Simulation summary

Crystal & Space group & System & Theory & Remark & Computed energy gap [eV] & experiment \\
\hline
cubic K2SnBr6 & Fm-3m & -1.6% biaxial strain in the (001) plane & PBE0@PBE & - & 2.86 & - \\
BaSnF6 & R-3 & +1.5% biaxial strain in the (0001) plane & mBJ & - & 7.74 & - \\
3R-copper indium oxide & - & - & LDA & - & 0.47 & - \\
C$_2$NbSi & P6$_3$mc, hexagonal & 12 GPa & rVV10 & - & 0.00 & - \\
spinel magnesium gallate & Fd$\bar{3}$m, cubic & - & LDA & - & 3.01 & - \\
cubic BaTiO3 & Pm-3m & - & GLLB-SC & - & 3.68 & band gap = 3.41 eV (thermal gap from high-temperature equilibrium conductivity (above 600 C), conductivity minimum vs PO2) \\
HfZr3O8 & P-4m2 & - & GW (G₀W₀@PBEsol) & - & 5.79 & - \\
BBe$_2$F$_2$KO$_3$ & R$\bar{3}$c, rhombohedral & - & HSE06+D3(BJ) & - & 8.05 & BBe2F2KO3 (R32): optical gap = 8.45 eV (UV absorption edge) \\
h-boron nitride & - & - & LDA & - & 3.36 & band gap = 6.4 eV (hexagonal, approximate) \\
CdS$_2$Sn & R3m, rhombohedral & uniaxial [1$\bar{1}$00] strain of +1.5%, laterally clamped & r2SCAN+rVV10 & - & 0.79 & - \\
H$_2$NaO$_2$Rb & Pm, monoclinic & -2% [001] uniaxial strain & r²SCAN & - & 3.18 & - \\
hexagonal Li3P & P63/mmc & +3% biaxial strain in the (0001) plane & PBE+D3 & - & 0.79 & - \\
AlCo$_8$W$_3$ & R3m, rhombohedral & - & r²SCAN & - & 0.00 & - \\
CrOsHgZn & P4mm & at 8 GPa & r²SCAN & - & 0.00 & - \\
Ge$_2$In$_2$O$_5$ & P$\bar{3}$m1, trigonal & - & HSE06@PBE & - & 1.07 & - \\
InSbSe$_2$Te & R3m, rhombohedral & -1% equibiaxial strain in (0001) & GW (G₀W₀@PBE) & doubtful: the step to a band edge, which was taken from another method's bands, may not hold here & 0.33 & - \\
HfLi$_2$O$_6$W & R3, rhombohedral & - & HSE06@PBE & - & 4.86 & - \\
CaINNa$_2$ & P4/mmm, tetragonal & -1.5% [100] uniaxial strain & PBE0+D4 & - & 1.65 & - \\
MnFeCo2Pt2Ni2 & P4/mmm & - & PBEsol & - & 0.00 & - \\
AgInSSe & P3m1, trigonal & - & PBE+D3(BJ) & - & 0.00 & - \\
AsBGaN & P$\bar{6}$m2, hexagonal & - & HSE06@PBE & - & 1.02 & - \\
Al$_3$P$_2$Sb & P3m1, trigonal & - & PBE & - & 0.34 & - \\
O$_6$PbSc$_2$Zr & P2$_1$/c, monoclinic & keeping the CaSc$_2$ZrO$_6$ lattice & HSE06 & - & 2.07 & - \\
Ba2ZrTiO6 & P4/mmm & - & LDA & - & 2.18 & Ba2ZrTiO6 (alloy, Pm-3m): band gap = 3.3 eV (diffuse reflectance) \\
NaAgGa2S4 & C2/m & at 1 GPa & LDA & - & 0.84 & - \\
NaSb & P4/mmm, tetragonal & keeping the NaBi lattice & PBEsol & - & 0.00 & unstrained NaSb (P21/c): band gap = 0.82 eV \\
SrWO$_4$ (strontium tungstate) & I4$_1$/amd, tetragonal & - & LDA & - & 4.41 & - \\
AlBGaN$_3$ & P3m1, trigonal & - & r²SCAN & - & 3.40 & - \\
GaSe (gallium selenide) & - & two-dimensional structure, under an in-plane biaxial strain of -1% & HSE06@PBE & - & 3.20 & - \\
ordered In$_{0.5}$Ga$_{0.5}$S & R3m, rhombohedral & keeping the InGaSe$_2$ lattice & r2SCAN+rVV10 & - & 0.94 & - \\
Pt$_3$Ru$_5$ & Pmm2, orthorhombic & - & PBE & - & 0.00 & - \\
AlGe$_2$SbSe$_5$ & P3m1, trigonal & - & HSE06@PBE & - & 0.63 & - \\